DFT results

Crystal & Space group & System & Theory & Result & observed \\
\hline
BaMg2Sb2 & #164 & - & PET-OMAD-S (machine-learned potential) & ΔEf -0.78 eV/atom & - \\
InAuPdAg & #156 & - & PBE & volume 21.3 Å³/atom & - \\
rock-salt SrSe & #225 & - & revPBE & electron effective mass 0.41 mₑ & - \\
AlB2-type YB2 & - & biaxially strained by -0.75% in the (10-10) plane & r²SCAN & room-temperature resistivity 14.3 micro-ohm cm & unstrained YB2 (P6/mmm): resistivity = 39 μΩ cm (298 K) \\
NiMo & #221 & in the unit cell of WMo & PBE & DOS near EF (about ±0.2 eV) 2.017 states/eV per atom; maximum site-projected spin moment 0.000 μ_B; direction-averaged Drude plasma frequency 5.515 eV; bulk resistivity × MFP, directional mean 5.614 10⁻¹⁶ Ω m² & - \\
SrLa & P4/mmm & - & PBEsol & DOS near EF (about ±0.4 eV) 1.746 states/eV per atom; Voigt–Reuss–Hill shear modulus 8.95 GPa; polycrystalline Young's modulus (Hill) 23.40 GPa; highest Γ-point phonon frequency of the simulation cell 126.7 cm^-1; ν (Hill average) 0.307; vL (polycrystal) 2.658 km/s & - \\
AgLi & #141 & in the unit cell of AgAl & WC & DOS near EF (about ±0.2 eV) 0.328 states/eV per atom; average band velocity magnitude at EF 8.674 10⁵ m/s & - \\
LiBeSb & #129 & - & PET-OMat-S (machine-learned potential) & volume 18.0 Å³/atom & LiBeSb (P63mc): volume = 16.78 Å³/atom (diffraction) \\